Simulation summary

According to SevenNet-0 (machine-learned potential), Ba2SnTiO6 (P4mm) (relaxed from P4mm) has a cell volume per atom of 14.1 A^3/atom. At the MACE-MPA-0 (machine-learned potential) level, HfTa (P4/mmm) shows a cell volume per atom of 20.2 A^3/atom. According to GGA-PBEsol, Hf2ZrTiO8 (Pm) (biaxial ε∥ = +1.5%, (010) plane) has a cell volume per atom of 11.2 A^3/atom. At the r²SCAN level, B2 LuAu (biaxial ε∥ = -1%, (111) plane) shows a cell volume per atom of 21.4 A^3/atom. In experiments on unstrained LuAu (Pm-3m), the volume is 21.35 Å³/atom (diffraction). According to GGA-PBEsol, Ga3V3N8 (P-6) has a cell volume per atom of 12.8 A^3/atom. According to MACE-MPA-0 (machine-learned potential), Al4PAs2Sb (Pm) (+1.6% strain applied along the [001] axis) has a cell volume per atom of 24.1 A^3/atom. At the GGA-PBEsol level, Nd2CuS4 (I4/mmm) shows a cell volume per atom of 20.1 A^3/atom. At the PBE+U level, Rb4K2Fe2O5 (C2/m) shows a cell volume per atom of 22.5 A^3/atom. According to PET-MAD-S 1.6 (machine-learned potential), ScGaO3 (Pnma) (-0.75% uniaxial strain along [001]) has a cell volume per atom of 10.0 A^3/atom. At the GFN1-xTB (tight binding) level, α-Sn (Fd-3m) (biaxial ε∥ = -0.5%, (001) plane) shows a cell volume per atom of 34.3 A^3/atom. When unstrained Sn (Fd-3m) is measured, the volume is 34.19 Å³/atom (diffraction). At the GGA-PBE level, RuNbO4 (Cmmm) (at p = 5 GPa) shows a cell volume per atom of 11.2 A^3/atom. According to rev-vdW-DF2, Sn3SSe5 (P3m1) has a cell volume per atom of 25.7 A^3/atom. At the GGA-PBE level, ScMn2SbO6 (R3) (remark: not the ground state) shows a cell volume per atom of 11.9 A^3/atom. At the r²SCAN level, CoCu7In4 (P-3m1) shows a cell volume per atom of 14.6 A^3/atom. At the PET-OMat-S+D3(BJ) (machine-learned potential) level, Cd6ZnSTe6 (Cm) (biaxial ε∥ = -0.5%, (100) plane) shows a cell volume per atom of 32.0 A^3/atom. According to PBE+U, EuTiCo11 (Imm2) has a cell volume per atom of 12.7 A^3/atom.